Computed values

1. zirconium vanadium boride ZrVB₄ (space group Immm): HISS V/N 9 Å3/atom
2. AlGa₃P₂As₂ (space group P3m1), +0.8% axial strain in the [11̄00] direction: HSE06 calculated energy band gap 1.8 eV
3. BaSrAuAs (space group F-43m): MACE-MPA-0 (machine-learned potential) lowest q = 0 optical phonon frequency ν_opt (minus sign if imaginary) 56.79 cm-1
4. Ba₂MgIn₃ intermetallic (space group Cm), under an applied pressure of 2 GPa: r2SCAN maximum first-shell Ba–neighbour separation r_max 4.375 Å, (V − V0)/V0 -5.538 %
5. ZnCd₃S₂Te₂ (space group P3m1): r2SCANh calculated energy band gap 1.1 eV
6. lithium arsenide (space group P6₃/mmc): PBEsol crystallographic density Dx 2.533 g/cm3, average nearest-neighbour interatomic distance 2.527 Å, lattice parameter a 4.330 Å, c-axis length 7.730 Å, mean As–neighbor distance (11 nearest neighbors) 2.684 Å; vs experiment: density = 2.42 g/cm³ (hexagonal, calculated density), a = 4.387, c = 7.81 Å (Na3As type)
7. Ba₂Pd intermetallic (space group I4/mmm): LAK formation enthalpy -0.4 eV/atom
8. ordered Sc₀.₆Ga₀.₄N (space group R3̄m), lattice fixed to that of Sc₃In₂N₅: HSE06 calculated min. direct gap 2.813 eV
9. c-boron nitride, under biaxial strain of +0.5% in the (111) plane: PET-OMAD-S (machine-learned potential) directionally averaged lattice thermal conductivity κL at room temperature 784.2 W m⁻¹ K⁻¹, lattice thermal conductivity perpendicular to the c axis at room temperature 782.0 W m⁻¹ K⁻¹, lattice thermal conductivity in the c direction at room temperature 788.5 W m⁻¹ K⁻¹, orientation-averaged phonon thermal conductivity at room temperature for isotopically pure material 1498 W m⁻¹ K⁻¹; vs experiment: unstrained BN (cubic, F-43m): thermal conductivity = 6 W/(cm K) (polycrystal); unstrained BN (zincblende, F-43m): thermal conductivity = 7.6 W/(cm K) (298 K)
10. Sc2Cu2S2TeSe (space group Cm): SevenNet-l3i5+D3(BJ) (machine-learned potential) V/N 20 Å3/atom
11. TaNbC (space group Fmmm): PBEsol+DMFT calculated energy band gap 0.0 eV
12. cesium cadmium phosphide CsCdP (space group P6̄m2): HLE16 (remark: doubtful) hole eff. mass (directional harmonic avg.) 0.275 m_e
13. HfZrPdZn (space group P4mm): r2SCAN V/N 18 Å3/atom
14. Cu7In (space group Fm-3m): revTPSS V/N 13 Å3/atom
15. barium lead selenide BaPbSe₂ (space group R3̄m): PBEsol (remark: without LO-TO splitting) highest-frequency Γ mode without LO–TO splitting 141 cm-1
16. Ga₂B₂N₃Sb (space group R3m): PBEsol crystallographic density Dx 5.797 g/cm3, average nearest-neighbour interatomic distance 1.745 Å, lattice parameter a 3.181 Å, c-axis length 31.86 Å, average distance from the N site to its first coordination shell 1.837 Å
17. BiBaAsO₆ (space group P312): LDA average electron effective mass 0.47 m_e
18. orthorhombic osmium diboride, under biaxial strain of -1% in the (001) plane: HSE06 calculated energy band gap 0.0 eV; vs experiment: unstrained OsB2 (orthorhombic, Pmmn): band gap = 0 eV (metallic, no gap)
19. calcium gold antimonide Ca₂AuSb (space group Fm3̄m): PBEsol calculated min. direct gap 0.166 eV
20. Al₂InNP₂ (space group I4̄m2), sheared by +0.75% between the [100] and [001] axes: r2SCAN strain energy Es 0.183 meV/atom, τ 0.444 GPa
21. AlGa₃PAs₃ (space group Pmm2), -0.75% axial strain in the [010] direction: r2SCAN strain energy Es 0.502 meV/atom, uniaxial stress (+ tensile, − compressive) -0.972 GPa
22. NbPt intermetallic (space group P4/mmm): HISS V/N 16 Å3/atom
23. YBi3O2S4 (space group Cm): LDA average electron effective mass 0.19 m_e
24. BaBi2O6 (space group P-31m): PBEsol isotropic shear modulus μ (Hill approximation) 30.77 GPa, E_Hill 81.20 GPa, C11 153.9 GPa, C12 83.93 GPa, C13 44.63 GPa
25. sodium bismuth sulfide Na₃BiS₄ (space group I4̄3m): M05-2X calculated energy band gap 4.5 eV
26. cesium bismuth nitride CsBiN (space group C2/m), +2% (010) biaxial strain, out-of-plane dimension fixed: HSE06 (remark: doubtful: it relaxed to a cell whose proportions differ from the given one's by over 8%) DOS near EF (about ±0.2 eV) 0.506 states/eV per atom, strain energy Es 1.408 meV/atom, half-trace of the in-plane stress tensor (compression negative) 0.266 GPa
27. 1T-vanadium disulfide, +1.2% axial strain in the [112̄0] direction: rVV10 (remark: without LO-TO splitting) highest-frequency Γ mode without LO–TO splitting 390 cm-1; vs experiment: unstrained VS2 (P-3m1): highest zone-centre phonon = 390 cm⁻¹ (powder, 5 K, far-infrared absorption in a CsI pellet)
28. bromosilane (space group Cmc2₁), under an applied pressure of 4 GPa: rVV10 V/N 14 Å3/atom
29. calcium lutetium nickel arsenide CaLuNi₂As₂ (space group P3̄m1): optB86b-vdW DOS near EF (about ±0.2 eV) 0.449 states/eV per atom
30. ZnTa₄GeC₂ (space group P6̄m2), lattice fixed to that of V₄ZnGeC₂: r2SCAN phonon contribution to the basal-plane electrical resistivity at room temperature 28.82 uOhm cm, phonon-limited electrical resistivity ρc at room temperature 48.92 uOhm cm, electron-phonon coupling strength λ 0.642, electron mean free path at room temperature 4.098 nm
31. Heusler Rh₂LiSi: MACE-MPA-0 (machine-learned potential) (remark: without LO-TO splitting) highest-frequency Γ mode without LO–TO splitting 450 cm-1
32. AgPdIn₂Bi₂ intermetallic (space group F222): r2SCAN+SOC DOS near EF (about ±0.2 eV) 0.413 states/eV per atom